| Compound | Space group | Case | Functional | Remark | Result | measured |
|---|---|---|---|---|---|---|
| RbK2V3O8 | P-3m1 | - | PBE+U | - | lattice constant a 5.771 Å; lattice constant c 7.666 Å | - |
| Cu4In3Sn | No. 25 | uniaxially strained by +2% along [100] | DFT (r2SCAN) | - | density of states within about 0.2 eV of the Fermi level 0.330 states/eV per atom | - |
| copper zinc silicon selenide | No. 164 | - | MACE-MPA-0 (machine-learned potential) | doubtful: it includes the strain energy of another functional's geometry | formation energy -0.06 eV per atom | - |
| Na2RuO3 | C2/m | - | DFT (PBEsol) | - | volume 11.1 Å³ per atom | Na2RuO3 (C2/c): volume 11.30 Å³/atom (diffraction) |
| Co7AuIn4 | No. 10 | - | WC | - | magnetic moment 0.64 μB per atom | - |
| Ti4S5Se3 | P3m1 | P3m1 order with 15% unlike pairs | rev-vdW-DF2 | doubtful: it includes the strain energy of another functional's geometry | formation energy -1.21 eV per atom | - |
| Co3Ni4Cu3 | No. 156 | - | DFT (PBEsol) | - | magnetic moment 0.69 μB per atom | - |
| potassium metasilicate | No. 36 | - | DFT (PBEsol) | - | volume 16.7 Å³ per atom | K2SiO3 (P21/c): volume 16.80 Å³/atom (diffraction) |
| P-gold monobromide | - | uniaxially strained by +2% along [100] | rSCAN | - | calculated band gap 1.74 eV | - |
| Na6PBi | No. 187 | ε_biax = +2.25% in the (0001) plane, all other strains zero | RPBE | - | calculated band gap 0.00 eV | - |
| Sr2ZrNbO6 | No. 83 | - | MACE-MPA-0 (machine-learned potential) | - | shear modulus (Hill average) 75.38 GPa; Young's modulus (Hill average) 193.0 GPa; elastic constant C11 217.5 GPa; elastic constant C12 96.10 GPa; elastic constant C13 97.28 GPa; elastic constant C33 321.4 GPa | - |
| Lu2HgS4 | No. 227 | - | DFT (PBE) | - | elastic constant C44 30.66 GPa; Poisson's ratio (Hill average) 0.336; longitudinal speed of sound in a polycrystal 3.826 km/s; transverse speed of sound in a polycrystal 1.901 km/s; elastic Debye temperature 218.0 K | - |
| Ti2CSi | No. 25 | - | MACE-MPA-0 (machine-learned potential) | - | formation energy -0.32 eV per atom | - |
| Bi6TeSe5 | P3m1 | -0.5% biaxial strain in the (0001) plane | PBE+D3(BJ) | - | strain normal to the (0001) plane 0.586 % | - |
| PbBiO2Cl | Cmcm | - | DFT (PBEsol) | without LO-TO splitting | highest zone-center phonon 526 cm⁻¹ | - |
| Nb2S5 | No. 25 | - | DFT (PBEsol) | - | density of states within about 0.4 eV of the Fermi level 0.379 states/eV per atom | - |
| K3ScCl6 | No. 225 | - | SCAN | doubtful | electron effective mass 2.44 electron masses | - |
| Fe5Ni | P-3m1 | - | revTPSS | - | magnetic moment 2.32 μB per atom | - |
| Na2CdGe | No. 216 | at the lattice parameters of Na2CdPb | DFT (PBE) | - | calculated band gap 0.00 eV | - |
| CsCl-type IrAl | - | - | DFT (LDA) | - | volume 13.1 Å³ per atom | - |
| FeCoPtNi | No. 47 | -1.6% (010) biaxial strain | PET-OMat-S (machine-learned potential) | - | energy relative to the unstrained cell 4.779 meV/atom; mean in-plane stress, positive in tension -3.949 GPa | - |
| BiGaH6 | Fm-3m | - | DFT (PBEsol) | - | volume 13.9 Å³ per atom | - |
| titanium orthosilicate | No. 3 | +4.5% [100]/[001] shear strain | DFT (PBEsol) | - | mean distance to the nearest neighbour 1.676 Å; shortest distance from O to its first shell of neighbours 1.624 Å; longest distance from O to its first shell of neighbours 1.820 Å | - |
| YInN2 | No. 166 | - | DFT (PBE) | - | volume 14.0 Å³ per atom | - |
| wurtzite BeO | P63mc | +3% uniaxial strain along [11-20], other dimensions held | DFT (PBEsol) | - | lowest optical phonon at the zone centre (negative if imaginary) 321.6 cm⁻¹; mean electronic relative permittivity 3.133 | unstrained BeO (wurtzite, P63mc): electronic permittivity 3 |
| YLuSi2O7 | No. 5 | uniaxially strained by +1.5% along [010] | DFT (PBEsol) | - | calculated smallest direct gap 4.772 eV | - |
| GeZnO2 | No. 129 | - | DFT (PBEsol) | - | density of states within about 0.2 eV of the Fermi level 0.149 states/eV per atom | - |
| nickel thiophosphate | No. 12 | -0.5% (001) biaxial strain | r²SCAN+rVV10 | - | longest distance from P to its first shell of neighbours 2.162 Å; strain normal to the (001) plane 0.179 % | - |
| Mg3SSe2 | No. 156 | uniaxially strained by -0.5% along [11-20] | DFT (PBE) | - | lattice constant a 4.166 Å; lattice constant c 10.23 Å; density 2.852 g/cm³; mean distance to the nearest neighbour 2.525 Å; shortest distance from Mg to its first shell of neighbours 2.465 Å; longest distance from Mg to its first shell of neighbours 2.593 Å | - |
| PbTi2SnO6 | No. 123 | - | PW91 | - | calculated smallest direct gap 1.316 eV | - |
| Cd6S3Se2Te | Cm | -1.5% uniaxial strain along [001], other dimensions held | Stillinger-Weber (force field) | - | energy relative to the unstrained cell 1.854 meV/atom; uniaxial stress, positive in tension -1.480 GPa | - |
| SnSi3O8 | No. 12 | at 9 GPa | WC | - | electron effective mass 0.41 electron masses | - |